First-principles data

[HSE06 ΔSCF on r2SCAN+rVV10 geometries] α-cristobalite SiO2(101) with 2.4 OSiMe3 and 2.4 OH per nm², C atom (in a molecule with no bond to the surface; bonded to 3 H and C; 1.4 Å below the adsorbate-free surface's top heavy atom) of intact adsorbed acetylacetone (enol), coverage 0.61 per nm² (remark: its lab check passed, but had no case like this; one of several forms of this termination; at best metastable, as a reacted form is lower): BE(C 1s) relative to E_vac of the surface prior to adsorption (single-line experimental calibration) = 289.76 eV
[a collision-limit estimate on ωB97M(2)//PBE0-D3(BJ)] gas-phase reaction Co(CO)2(NO)(NMe3) → Co(CO)(NO)(NMe3) + CO (remark: not checked against measurements; the functionals disagree widely): common logarithm of an upper bound on the high-pressure-limit rate constant in s⁻¹ at 200 °C = -2.0, common logarithm of an upper bound on the high-pressure-limit rate constant in s⁻¹ at 300 °C = 1.6, common logarithm of an upper bound on the high-pressure-limit rate constant in s⁻¹ at 400 °C = 4.1
[r2SCAN+rVV10] substrate-free HfO₂ film 12 cation layers thick, cut parallel to the (101) plane of the non-polar Pbcn crystal, Miller indices referred to a 4.9 × 5.7 × 5.2 Å cell, clean surface (remark: not checked against measurements): cation-plane spacing d(1–2), numbered from the outermost plane, mean of top and bottom = 1.190 angstrom, cation-plane spacing d(2–3), numbered from the outermost plane, mean of top and bottom = 2.100 angstrom, cation-plane spacing d(3–4), numbered from the outermost plane, mean of top and bottom = 1.667 angstrom, cation-plane spacing d(4–5), numbered from the outermost plane, mean of top and bottom = 1.850 angstrom, cation-plane spacing d(5–6), numbered from the outermost plane, mean of top and bottom = 1.746 angstrom, cation-plane spacing d(6–7), numbered from the outermost plane, mean of top and bottom = 1.817 angstrom
[ωB97M-V/C-PCM//B3LYP-D4 with no outer waters and a literature proton hydration energy] solution-phase equilibrium [MoO₂(C₆H₆O₇)(OH)]⁻ ⇄ [MoO₂(C₆H₅O₇)(OH)]²⁻ + H⁺ (solvent: water), ligand, in any protonation state: citrate (remark: the same calculation in ωB97M-V/SMD missed its lab check): pKa (25 °C) = 2.0
[transition-state theory on rev-vdW-DF2//r2SCAN+rVV10] bare Ru(0001), reaction Hf(NEtMe)4 → C12H31HfN4* + H* (by C-H scission; Hf(NEtMe)4 = tetrakis(ethylmethylamido)hafnium) at a full inhibitor layer of (dimethylamino)trimethylsilane (bound by SiMe3(NMe2) → SiC5H14N* + ½ H2; 1.9 per nm²), 1.57 nm² cell, gas at 10 Pa (remark: not checked against measurements; an unconfirmed saddle; assumes that the H is carried off; the inhibitors move aside, over an unknown barrier; with estimated vibrations): base-10 logarithm of the per-site net rate in s⁻¹ at 150 °C, assuming no competing reactions = -8.3, base-10 logarithm of the per-site net rate in s⁻¹ at 250 °C, assuming no competing reactions = -8.0, base-10 logarithm of the per-site net rate in s⁻¹ at 350 °C, assuming no competing reactions = -7.8
[HSE06] c-Si, Ru interstitial defect, charge 0, spin 1, about Td symmetry, nucleus: Ru with 10 Si at 2.43 to 2.74 Å, part of the defect and with the most spin (remark: not checked against measurements): e²Qq/h for ¹⁰¹Ru = 0.00 MHz
[optB88-vdW//rev-vdW-DF2] reaction Rh(acac)(cod)* + O* → Rh(acac)* + cyclo[CH(O)CH2CH2CHCHCH2CH2CH]* on Rh(111), acac: acetylacetonate, cod: 1,5-cyclooctadiene (remark: the same calculation in rev-vdW-DF2 missed its lab check; the path may rise further; only an estimate, as no saddle converged): activation energy relative to the separately adsorbed reactants = 2.53 eV
[ωB97M-V//ωB97X-D3(BJ)] gaseous RhCp(chd), name: (1,3-cyclohexadiene)(cyclopentadienyl)rhodium (remark: not checked against measurements): vertical ionisation energy (VIE) = 7.20 eV, adiabatic ionization energy (AIE) = 6.63 eV
[r2SCAN+rVV10] wurtzite Al0.75Sc0.25N with Y on 8.33% of the cation sites, stress-free, one quasi-random Al32Sc12Y4N48 cell: calculated density = 3.579 g/cm3, effective polar phonon frequency perpendicular to c = 593 cm-1, effective polar-mode frequency along the c-axis = 476 cm-1
[rev-vdW-DF2] bare (110)-oriented molybdenum surface, ordered monolayer of the phosphonic acid C6H7O3P (R-PO(OH)2 → RPO3H* + ½ H2, R = phenyl), molecular coverage 4.09 nm⁻², 2 per periodic cell: mean number of surface anchoring bonds = 3 per molecule, average distance from the adsorbate's O to the surface Mo atoms it is bonded to = 2.27 angstrom
[r2SCAN] GaN (wurtzite), Sc content 37.5% of cation sites, no applied stress, one SQS realization with cell contents Ga₃₀Sc₁₈N₄₈ (remark: not checked against measurements): thickness-mode electromechanical coupling coefficient kt² = 10.2 %
[BEEF-vdW on rescaled rev-vdW-DF2 geometries] W_Si defect 4.4 Å beneath the Co/Si-terminated (100) surface of CoSi (remark: the same calculation in rev-vdW-DF2 missed its lab check on pure metals; the clean slab may be magnetic): substitution energy of W for Si relative to bulk W and bulk Si = 2.17 eV
[r2SCAN+rVV10] ZnO (wurtzite), Sr content 4.17% of cation sites, 0 GPa, Zn₄₆Sr₂O₄₈ quasirandom supercell, single configuration, one polar domain: clamped-ion term e33^(0) = -0.66 C/m², ion-relaxation contribution to e33 = 2.02 C/m², clamped-ion elastic constant C33 = 299 GPa
[RPBE on r2SCAN+rVV10 geometries] single Ag atom on suspended 1H-MoS₂ monolayer with a 21.8° 5-7 tilt grain boundary having Mo-Mo bonds (remark: not checked against measurements): through-plane migration barrier across the sheet from the landing site = 3.07 eV
[r2SCAN+rVV10] β-Si₃N₄(0001) substrate with reactive-site densities of 6.0 NH₂/nm² and 6.0 NH/nm², reaction N-H* + Sn(NMe2)4 → N-Sn(NMe2)3* + HNMe2 (first ligand exchange), surface cell area 1.50 nm²: d(H–N) at the TS (bond formed) = 1.25 angstrom, d(Sn–N) at the TS (bond formed) = 2.33 angstrom, d(N–H) at the TS (bond cleaved) = 1.35 angstrom, d(Sn–N) at the TS (bond cleaved) = 2.21 angstrom, lower bound on the magnitude of the imaginary frequency at the transition state = 1160 cm-1
[RPBE//rev-vdW-DF2] surface reaction CHC* → C2* + H* on the Ni-terminated δ-Ni₂Si(100) surface (axes b < a < c): activation energy (E_a) relative to the adsorbed reactant state = 0.97 eV
[HSE06 on r2SCAN geometries] InGaZnO₄ (amorphous, low density, 4.75 g/cm³), In atom (bonded to 5 O; 3.89 Å from the defect) at an O vacancy (charge 0; the missing O was bonded to 2 In and 1 Ga; nearest metals In at 1.7 Å, Ga at 1.7 Å, In at 1.8 Å, Zn at 3.4 Å and In at 3.8 Å) (remark: such values missed their lab check, which had only other elements; a learned potential made the glass): quadrupole coupling constant C_Q of ¹¹⁵In = -148 MHz
[r2SCAN+rVV10] SrSnO₃ perovskite, film orientation (110), biaxial strain +2%, space group Pnma (No. 62), pseudocubic frame with a ≤ b (remark: this method missed its lab check; r2SCAN+rVV10 missed a lab check of how strain shifts anatase's soft mode): soft-mode wavenumber along a = 144 cm-1, soft-mode frequency ω_s in the b direction = 144 cm-1, wavenumber of the soft transverse optical phonon polarised along c = 146 cm-1, fraction of the a-axis ionic permittivity due to the soft mode = 0.13, b-axis soft-mode contribution normalized to the b-axis ionic dielectric constant = 0.13, fraction of the c-axis ionic permittivity due to the soft mode = 0.30
[r2SCAN] C (Fd3̄m, no. 227), C-site Tl at the (111) ISF, defect charge of -1 (remark: not checked against measurements): segregation energy at the site closest to the fault plane (negative = bound) = -1.138 eV
[RPBE//r2SCAN+rVV10] fluorinated alpha-Al₂O₃(0001), 15.3 F/nm², reaction Al* + 3 F* + 2 CH3OH(g) → Al vacancy + AlF(OCH3)2(g) + 2 HF(g) at a top Al atom (originally bonded to 3 O and 3 F), surface unit cell of 1.37 nm² (remark: r2SCAN+rVV10 missed its lab check on which materials etch): net reaction energy per atom removed = 3.52 eV
[r2SCAN+rVV10//rev-vdW-DF2] dissociation of adsorbed Ta(CH₃)₂Cl into Ta(CH₃)₂* and Cl* on Al-terminated Al₃Ta(110) (remark: this method puts whole depositions too far uphill): reaction energy at infinite separation of the adsorbed species = 0.37 eV
[B3LYP-D4/C-PCM] third transition state in the aqueous cleavage of the Si-Si bond of SiH(OH)-SiH2 in the ring SiH(OH)(SiH2)4 (a cluster model of amorphous silicon) by HF2⁻, 3 further explicit waters, etchant at 1 mol/L, associative path; at this point: 2 H transfers: Si-Si bond distance (bond to the leaving group) = 4.132 angstrom, unsigned wavenumber of the imaginary mode = 890 cm-1
[r2SCAN] an O vacancy holding one H in amorphous In-Ga oxide (In:Ga = 2:1), mean over sites (remark: a learned potential made the glass; not checked against measurements; the RPA puts such levels lower in energy; leaves out sites that trap nothing, so probably too deep for the whole film; some of its traps are shallow in r2SCAN, and may ionise in a larger cell): (+/-) charge transition level below the CBM = -1.24 eV, thermodynamic transition level ε(+1/-1) measured downwards from the CBM, after any downhill hop in each charge state = -1.35 eV
[HSE06] ZrO2 (Pca21), Sc on Zr's site (remark: less sure for a partly filled d or f shell; the host's gap may be too narrow; not checked against measurements): (+/-) charge transition level above the VBM = 1.10 eV, (+/-) charge transition level below the CBM = 4.43 eV
[rev-vdW-DF2] Ti(NH)Br₃* + H* → Ti(NH)Br₂* + HBr* on TiN(100) (N/Ti termination) (remark: this method missed its lab check; freeing the products takes more than this barrier; a reactant or product has no intact minimum): activation energy relative to the separately adsorbed reactants = 1.79 eV
[r2SCAN + Boltzmann transport with a constant relaxation time] RbC₈ (Fddd, no. 70), relaxed using the r2SCAN functional, a the shortest axis and c the longest (remark: this method missed its lab check on Hall coefficients for a constant mean free path; so anisotropic that a polycrystal's value can lie far from the mean): 295 K ordinary Hall coeff. (low field, B along a, − for electrons, + for holes) = -7.12 ×10⁻¹⁰ m³/C, ordinary R_H at 295 K (H ∥ b, low-field limit, negative if electron-like) = 3.54 ×10⁻¹⁰ m³/C, low-field ordinary R_H (295 K, H ∥ c) = 2.70 ×10⁻¹⁰ m³/C, ordinary R_H at 295 K (low-field limit, directional average, negative if electron-like) = -0.292 ×10⁻¹⁰ m³/C
[PBEsol on r2SCAN geometries] Ta (Im3̄m, no. 229), Ru dissolved (remark: the same calculation in r2SCAN missed its lab check on differences between solutes): activation energy for vacancy-mediated diffusion at equilibrium, referenced to the most stable site = 4.90 eV
[r2SCAN] amorphous indium-zinc oxide (2:1 In:Zn), In atom (bonded to 6 O; 2.26 Å from the defect) at an O vacancy holding one H (charge +1; as H on metal; the missing O was bonded to 3 In and 1 Zn; nearest metals Zn at 2.2 Å, In at 2.2 Å, In at 2.3 Å, In at 2.3 Å and Zn at 3.4 Å) (remark: such values missed their lab check, which had only other elements; a learned potential made the glass): quadrupole coupling constant C_Q of ¹¹⁵In = 259 MHz, electric field gradient asymmetry parameter = 0.76
[scalar-relativistic ωB97M-V] an isolated pair of neutral Y and Mo atoms, lowest electronic state found, head-on collision, by centre-of-mass energy (remark: not checked against measurements): distance of closest approach at 1000 eV = 0.656 angstrom, distance of closest approach at 3000 eV = 0.468 angstrom
[HSE06] Si dangling-bond defect backed by Ge, O and Si, one each, near the interface of HfO₂/SiO₂ on Si₀.₇₅Ge₀.₂₅(001) strained to Si, 0.6 Å into the Si0.75Ge0.25 from interface 1, the upper (001) face of Si0.75Ge0.25 against SiO2, total charge 0, reaction: among the atoms of Si-Cl + H2O, a step that breaks Si-Cl and O-H and forms Si-O, Hf-Cl and O-H (remark: one path at one site in one model; not checked against measurements): energy of the final state relative to the initial state = -2.10 eV
[r2SCAN] fluorite-type LuH₂: unit-cell parameter a = 4.992 angstrom [measured: a = 5.033 Å (cubic fluorite-type, powder)]
[CCSD(T)//PBE0-D3(BJ)] gas-phase reaction Ta(NtBu)(OEt)3 → Ta(NtBu)(OEt)2 + OEt (remark: not checked against measurements): bond-breaking enthalpy at 298 K = 480.5 kJ/mol